crystal  space group  system  method  remark  result  observed
AlRh₂W  I4/mmm, no. 139  -  PBEsol  doubtful  bulk resistivity at room temperature 67.6 micro-ohm cm  -
iron orthoniobate  Cmmm, no. 65  -  LDA  not the ground state  volume 10.7 Å³ per atom  FeNbO4 (P2/c): volume = 10.82 Å³/atom (diffraction)
Au₅Sc  F4̄3m, no. 216  -  HSEsol  -  calculated bandgap 0.00 eV  -
Si₃GeSn₂  I4̄m2, no. 119  +2% equibiaxial strain in (001)  r2SCAN  -  volume 25.8 Å³ per atom  -
Mo₄C₃  Cmmm, no. 65  -  r2SCAN+SOC  -  ΔEf -0.06 eV/atom  -
Sn₂GaCuBa  I4mm, no. 107  -  PET-OMat-S (machine-learned potential)  -  K0 48 GPa  -
ZnMgLi₂  Fm3̄m, no. 225  -  LDA  -  lowest optical phonon frequency at Γ (imaginary shown as negative) 145.2 cm^-1  -
MgCsH₃  R3̄m, no. 166  -  PBEsol  -  static dielectric constant κ 8.4  -